First-principles data

Task: estimate the vdW-DF3-opt1 result for the tantalum zirconium molybdenum phosphide Ta2ZrMoP4 (P3m1, trigonal).
Answer: calculated band gap Eg 0.0 eV

Task: estimate the HSE06+D3(BJ) result for the titanium zirconium sulfide TiZrS4 (Cm, monoclinic).
Answer: calculated band gap Eg 1.0 eV

Q: What does HSE12s give for Si2S3O (C2, monoclinic) (under biaxial strain of +3% in the (010) plane, other dimensions fixed)?
A: The calculated band gap Eg is 4.5 eV.

Q: What does r2SCAN give for intermetallic NbMo7 (Cmmm, orthorhombic)?
A: The calculated band gap Eg is 0.0 eV.

Q: What does PBEsol+D3(BJ) give for GeSiC2 (P-4m2) (+1.2% biaxial strain in the (001) plane)?
A: The calculated band gap Eg is 1.5 eV.

Experimentally, unstrained CdO (rocksalt, Fm-3m) has a band gap of 0.84 eV (300 K, indirect).
Q: What does HISS give for the cadmium oxide CdO (Fm-3m, cubic) (ε_biax = +1.6% in the (001) plane) (remark: doubtful)?
A: The calculated band gap Eg is 1.7 eV.

Task: estimate the r²SCANh result for the nickel platinum fluoride NiPtF6 (R-3, rhombohedral).
Answer: calculated band gap Eg 3.7 eV

Task: estimate the HSE06 result for the zinc copper silicide ZnCu6Si (P-6m2, hexagonal).
Answer: calculated band gap Eg 0.0 eV

Task: estimate the r2SCAN result for TiCr2Mn (F-43m).
Answer: calculated band gap Eg 0.0 eV

Task: estimate the mBEEF result for rhombohedral FeLaO3 (R-3c, rhombohedral) (at 5 GPa).
Answer: calculated band gap Eg 0.0 eV

As measured, GaAl2N3 (alloy, P63mc) has a band gap of 4.87 eV (film, optical transmittance and reflectance).
Task: estimate the LDA result for the gallium aluminum nitride GaAl2N3 (I-4m2, tetragonal) (under biaxial strain of -3% in the (001) plane, other dimensions fixed).
Answer: calculated band gap Eg 3.1 eV

In the lab, LaWN3 (R3c) shows a band gap of 1.2 eV (powder).
Task: estimate the PBEsol result for the lanthanum tungsten nitride LaWN3 (P21/m, monoclinic).
Answer: calculated band gap Eg 1.6 eV